Calculated properties

Formula	Space group	System	Theory	Remark	Result	observed
Hf8C2N3	C2/m	(20-1)-oriented surface	r²SCAN	-	work function 3.57 eV	-
LiSrPd2As2	P-3m1	-	r²SCAN	-	average volume per atom 19.1 Å3/atom	-
Co21Ge2B6	Fm-3m	-	r²SCAN	-	K0 239 GPa	-
Rb3Br2Cl	P4/mmm	-	r²SCAN+rVV10	-	average volume per atom 32.4 Å3/atom	-
beta-PbO	Pbcm	-	HSE	-	calculated Eg 2.90 eV	band gap 2.7 eV (orthorhombic, indirect)
V2Ni21B6	Fm-3m	(110)-oriented surface, no spin	r²SCAN	-	E_surf 2.67 J m⁻²	-
rocksalt ScS	Fm-3m	-	r²SCAN	-	shear modulus G 59 GPa; E-modulus 149 GPa	-
NiCr2O4	I4_1md	-	r²SCAN	the magnetic order is undecided	magnetic moment per atom 0.00 Bohr magnetons per atom	NiCr2O4 (spinel, Fd-3m): saturation moment per atom 0.0457 μB
La3Cu4Ga4	Immm	-	r²SCAN	-	average volume per atom 20.7 Å3/atom	-
La2Sc2O	P4/mmm	-	r²SCAN	-	ρ 5.27 g/cm³; energy above the convex hull of competing phases 3 meV per atom; cohesive energy of the solid 5.03 eV per atom; density of states at the Fermi energy 0.65 per eV per atom	-
In28Ga3AsO48	P-1	-	G0W0 with spin-orbit coupling	-	calculated Eg 1.42 eV	-
BaGeN2	Pbca	-	r²SCAN	-	K0 114 GPa	-
Mg2HgTe3	Imm2	(100) surface	HSE06, as a correction to r²SCAN+rVV10	-	ionization energy (HSE06) 6.04 eV; EA (HSE06, most stable surface) 4.00 eV	-
CaZrNi2As2	P-3m1	(01-11) surface, no spin	r²SCAN+rVV10	-	work function 3.50 eV	-
Cu5Al	P-62m	-	r²SCAN	-	ΔEf -0.14 eV per atom	-
BiSb3Se6	P2_1/m	-	G0W0 with spin-orbit coupling	-	calculated Eg 1.20 eV	-
K2Ti8O17	C2/m	(110)-oriented surface	r²SCAN+U	-	E_surf 0.80 J m⁻²	-
TiZnGa2	P4/mmm	-	r²SCAN	-	magnetic moment per atom 0.00 Bohr magnetons per atom	-
Ba3PdAs2	R-3m	(01-15)-oriented surface	r²SCAN	-	E_surf 0.60 J m⁻²	-
BiGaO3	Pcca	-	G0W0 with spin-orbit coupling	-	calculated Eg 3.33 eV	-
Li4Sn3Se8	R-3m	(0001)-oriented surface	r²SCAN	-	E_surf 0.25 J m⁻²	-
Sr2Pt7Al12	P-6	-	r²SCAN	-	magnetic moment per atom 0.00 Bohr magnetons per atom	-
Y3In5	Cmcm	-	r²SCAN+rVV10	-	average volume per atom 25.4 Å3/atom	-
HfVP	Pnma	H at an interstitial site	r²SCAN	-	M_tot(host cell + one H atom) − M_tot(host cell) 0.00 μB	-
AgNiPd2O6	Cmmm	(110)-oriented surface	r²SCAN	-	E_surf 1.25 J m⁻²	-
Ca3Pd2	R-3	-	r²SCAN	-	shear modulus G 20 GPa; E-modulus 51 GPa	-
TiTa4Nb4	I4/mmm	(101) surface	r²SCAN+rVV10	-	E_surf 2.75 J m⁻²	-
CsSb2S4	P-1	-	G0W0 with spin-orbit coupling	-	calculated Eg 2.12 eV	optical gap 2.05 eV (at an unstated temperature)
BaMn8O16	P2/c	-	r²SCAN+U	-	magnetic moment per atom 0.00 Bohr magnetons per atom	-
Sr2Ru3O10	C2/m	-	r²SCAN+rVV10	-	largest atom-resolved magnetic moment 1.21 μB; net magnetization 0.00 T	-
LaSnO	P4/nmm	-	r²SCAN	-	elongation of the equilibrium crystal shape 1.16; particle flatness (Wulff model) 1; average surface energy of the equilibrium crystal shape 0.67 J m⁻²; formation energy at a particle size of 5 nm -2.186 eV per atom; particle sphericity from the Wulff construction 0.92; contribution of {001} to the surface area of the equilibrium crystal shape (ECS) 0.0 %	-
CsCl-type LaIn	-	(111)-oriented surface	r²SCAN	-	E_surf 0.91 J m⁻²	-